Calculated properties

Ba2Ag2SeTeBr2 (P4mm)
functional: hybrid DFT (HSE06)
volume: 30.0 Å³/atom

InGaAl2O6 (R-3), -0.5% uniaxial strain along [0001]
functional: DFT (r2SCAN)
volume: 10.5 Å³/atom

In3GaAlN5 (R3m)
functional: DFT (r2SCAN)
volume: 13.7 Å³/atom

ZrAg4 (I4/m)
functional: PET-OMat-S (machine-learned potential)
volume: 18.4 Å³/atom

HfSe2 (R-3m)
functional: rev-vdW-DF2
volume: 25.8 Å³/atom

Mg2CdTe3 (Cmc2_1)
functional: PET-MAD-S 1.6+D3(BJ) (machine-learned potential)
volume: 33.6 Å³/atom

V2RhGa (P4/mmm)
functional: DFT (PBEsol)
volume: 13.2 Å³/atom

L12 MnNi3, uniaxial strain ε = +2% along [001]
functional: MEAM (force field)
volume: 11.3 Å³/atom
experiment: unstrained MnNi3 (Pm-3m): volume = 11.60 Å³/atom (diffraction)

Ca4BiSe2I (I4/mmm)
functional: DFT (r2SCAN)
volume: 30.3 Å³/atom

AuAsO2 (P2_1/m)
functional: DFT (r2SCAN)
volume: 15.6 Å³/atom

SrNiCuGa (R3m)
functional: DFT (r2SCAN)
volume: 20.0 Å³/atom

zinc carbodiimide (I-42d), 4 GPa
functional: hybrid DFT (HSE06)
volume: 12.6 Å³/atom
experiment: ZnCN2 (I-42d) at ambient pressure: volume = 13.16 Å³/atom (293 K, diffraction)